crystal  symmetry  system  theory  remark  result  measured
In13P11S3  P3  (10-10) surface  r²SCAN  may be polar  surface energy 0.8 J/m²  -
yttrium manganese telluride (Y2MnTe4)  R-3m  -  r2SCAN+rVV10  -  density 5.57 g/cm³; cohesive energy 4.44 eV/atom  -
Mn6As2Te3  Cmme  -  r2SCAN+rVV10  -  volume 24 Å³ per atom  -
FeMn2YSr2O9  P-3c1  -  r2SCAN+U  the magnetic order is undecided  net magnetic moment 0.7 μB per atom  -
CoLiPO4  Pnma  -  HSE  -  calculated least direct gap 4.57 eV; density 3.75 g/cm³; energy above competing phases 20 meV/atom  optical gap = 4.6 eV (powder, main absorption edge in diffuse reflectance)
FeCo4Ga3  P4/mmm  -  r²SCAN  -  shear modulus 98 GPa; Young's modulus 250 GPa  -
TiVSi4  F222  -  r²SCAN  -  formation energy -0.5 eV per atom  -
Sn2InCuSiN4  Pm  -  r2SCAN+rVV10  -  density 5.11 g/cm³; energy above competing phases 151 meV/atom; cohesive energy 4.43 eV/atom; states at Fermi level 0.18 per eV per atom  -